* Y$_{2}$Sr$_{2}$O$_{4}$IBr in P4mm: MN12-SX calculated min. direct gap 3.606 eV
* C11H17NO3 in P1, +1.5% uniaxial strain along [001]: MS-PBEl calculated min. direct gap 4.707 eV
* In$_{2}$Al$_{6}$As$_{6}$BiSb in Cm, +3% shear deformation between [100] and [010]: HSE06 calculated min. direct gap 0.734 eV, strain energy E$_{s}$ 2.167 meV per atom, tangential stress 0.888 GPa
* ZnAu$_{2}$SiS$_{2}$Te$_{2}$ in C2: HSE06 calculated min. direct gap 2.321 eV, 50th-percentile optical transition energy 4.966 eV
* carbon dioxide phase III, under 4 GPa pressure: r²SCAN+D3(BJ) calculated min. direct gap 8.098 eV
* Ta$_{2}$YLaO$_{8}$ in C2: r²SCAN calculated min. direct gap 4.706 eV
* MoBiN$_{3}$ in Ama2, uniaxial [100] strain of +1%: r²SCAN calculated min. direct gap 1.322 eV
* Rb2KAg3Sb2 in R-3m, -1% biaxial strain in the (10-10) plane: PBEsol+D3 calculated min. direct gap 1.347 eV
* C16H2Br2F10N4 in P-1, at 4 GPa: r²SCAN+D4 calculated min. direct gap 1.897 eV
* calcia, biaxially strained by -2.4% in the (110) plane: HSE06 calculated min. direct gap 5.601 eV, harmonic average of the effective mass of holes over crystal directions 0.849 m0, mean biaxial stress (tension positive) -6.444 GPa; vs experiment: unstrained CaO (NaCl structure, Fm-3m): smallest direct gap 6.88 eV (2 K, at X)
* NbBiPb$_{2}$O$_{6}$ in C2/m: OFR2 calculated min. direct gap 1.824 eV
* C2N2S3 in Pnma: rVV10 calculated min. direct gap 2.296 eV
* Zn$_{3}$CdO$_{4}$ in Cm, lattice fixed to that of MgZn$_{3}$O$_{4}$: HSE06@PBE calculated min. direct gap 2.107 eV; vs experiment: Zn3CdO4 (alloy, P63mc): band gap 2.46 eV (film, near-band-edge luminescence)
* C$_{8}$H$_{10}$N$_{2}$ in P2$_{1}$/c: HISS calculated min. direct gap 8.473 eV, harmonic average of the effective mass of holes over crystal directions 1.558 m0
* BeHgZn2Te2Se2 in P1: HSE06 calculated min. direct gap 1.883 eV, harmonic average of the effective mass of holes over crystal directions 0.257 m0
* C$_{18}$H$_{10}$F$_{6}$ in P-1, under 6 GPa pressure: HSE06+D3 calculated min. direct gap 1.564 eV
* stannite-type HgCu$_{2}$GeS$_{4}$: HISS calculated min. direct gap 1.652 eV; vs experiment: HgCu2GeS4 (high-temperature orthorhombic, Pmn21): band gap 1.6 eV
* CdMg3S3Te in R3m: HSE06 calculated min. direct gap 2.577 eV
* CdSnN2 in I-42d: HSE06 calculated min. direct gap 0.580 eV
* La$_{4}$CaSrO$_{8}$ in Amm2: M06-SX calculated min. direct gap 4.447 eV
* VNbCu$_{2}$O$_{6}$ in R3, uniaxial [0001] strain of -1.5%: r²SCAN0 calculated min. direct gap 2.397 eV
* AgK$_{5}$As$_{2}$ in R-3m, lattice fixed to that of Rb$_{5}$AgAs$_{2}$: PBEsol calculated min. direct gap 0.490 eV
* yttrium monosilicate in Pnma: HSE06 calculated min. direct gap 6.192 eV, 50th-percentile optical transition energy 11.73 eV; vs experiment: Y2SiO5 (C2/c): optical gap 6.69 eV (8 K)
* Bi$_{2}$Si$_{3}$O$_{9}$ in P6$_{3}$/m, uniaxial [1-100] strain of +2.4%: LAK calculated min. direct gap 4.357 eV